Calculated properties

Formula, Space group, Method, Volume [Å³ per atom], expt.
VN, "P6_3mc, No. 186", PET-MAD-S 1.6 (machine-learned potential), 11, VN (Fm-3m): volume = 8.79 Å³/atom (diffraction)